Simulation summary

PBEsol+DMFT gives rhombohedral Y2Ni2Se (No. 166) a theoretical band gap of 0.00 eV.
r2SCAN+rVV10 predicts that Hf6Co4Cu5Au (Amm2) has a theoretical band gap of 0.00 eV.
HISS gives the (101) face of tetragonal PdNi4 (No. 139) (10.1 Å film) a theoretical band gap of 0.00 eV.
HSE06 gives tetragonal Rb2SnBrCl5 (No. 107) a theoretical band gap of 3.63 eV.
GGA-PBEsol predicts that the (11-20) face of trigonal KLiMnCl6 (No. 149) (9.3 Å film) has a theoretical band gap of 0.46 eV.
HSE06 gives the (11-20) face of trigonal Ba2CdZnO2S2 (No. 156) (10.2 Å film) a theoretical band gap of 3.36 eV.
HSE06 gives trigonal Ba2AlGa3O8 (No. 143) a theoretical band gap of 5.01 eV.
mTASK predicts that the (100) face of beta-platinum dioxide (6.7 Å film) has a theoretical band gap of 0.00 eV. When PtO2 (P-3m1) is measured, the band gap is 1.3 eV (film, optical).
HSE06 predicts that the (001) surface of Au5Ag6Ga (Immm) (6.0 Å film) has a theoretical band gap of 0.00 eV.
r2SCAN+rVV10 predicts that monoclinic LaRuPbSi (No. 11) has a theoretical band gap of 0.00 eV.
GW (G0W0 from r2SCAN) gives the (10-10) surface of Al3As2Sb (P63mc) (7.1 Å film) a theoretical band gap of 2.07 eV.
TM gives the (11-20) face of trigonal BaIrAlO6 (No. 149) (5.1 Å film) a theoretical band gap of 1.04 eV.
CAM-B3LYP predicts that CdHg5Te6 (P31m) has a theoretical band gap of 2.43 eV.
LDA gives tetragonal Al4Si (No. 87) a theoretical band gap of 0.00 eV.
TASK gives the (0001) face of hexagonal CdO (cadmium oxide) (No. 194) (11.8 Å film) a theoretical band gap of 1.39 eV. When CdO (Fm-3m) is measured, the optical gap is 2.29 eV (polycrystal, direct, Burstein-shifted, electron concentration 0.9 to 1.6e20 cm-3, photocurrent quantum yield spectra).
HSE06 predicts that the (100) face of tetragonal Au5Ag4 (No. 139) (13.0 Å film) has a theoretical band gap of 0.00 eV.
HISS predicts that the (100) face of orthorhombic TiCu2 (No. 63) (3.9 Å film) has a theoretical band gap of 0.00 eV.
HISS predicts that a thin film exposing the (100) face of KCuO2 (potassium cuprate(III)) (about 9 Å thick) has a theoretical band gap of 3.22 eV.
mBEEF gives GdFeO3-type BiRhO3 a theoretical band gap of 0.80 eV. As measured, BiRhO3 (Pnma) has a band gap of 1.3 eV (powder, diffuse reflectance).
GGA-PBEsol gives the (11-20) surface of MgAu2AgAl2 (P-3m1) (9.0 Å film) a theoretical band gap of 0.00 eV.
GGA-PBEsol gives the (110) face of tetragonal V8Au (No. 139) (18.8 Å film) a theoretical band gap of 0.00 eV.
HISS gives Pd5Zn (C2/m) a theoretical band gap of 0.00 eV.
r²SCAN gives tetragonal Ta4FePt (No. 124) a theoretical band gap of 0.00 eV.
HSEsol predicts that trigonal YScSb2 (No. 164) has a theoretical band gap of 0.00 eV.
HISS gives the (100) surface of ReCr2O6 (P42/mnm) (9.0 Å film) (remark: doubtful: the cells may be in different spin or electronic states, so their differences needn't come from the stated change) a theoretical band gap of 1.34 eV.
r²SCAN gives a thin film exposing the (001) face of Pb2RuBiO6 (about 8 Å thick (on the ordered crystal's own axes), with Ba for the outermost Pb) a theoretical band gap of 0.71 eV.
HSE06 predicts that rhombohedral SrIrCuZn (No. 160) has a theoretical band gap of 0.00 eV.
HSE06 predicts that the (11-20) face of rhombohedral Al5P2As2Sb (No. 160) (4.0 Å film) has a theoretical band gap of 2.63 eV.
HSE06 predicts that orthorhombic MgIn2CuAl3Ge2 (No. 38) has a theoretical band gap of 0.00 eV.
LDA gives cubic NbCr (No. 221) a theoretical band gap of 0.00 eV.
r2SCAN+SOC gives the (101) surface of Mo4BSi (P4/mcc) (5.5 Å film) a theoretical band gap of 0.00 eV.
vdW-DF2 gives the (010) face of orthorhombic Ag2GeS2Te (No. 44) (5.9 Å film) a theoretical band gap of 0.34 eV.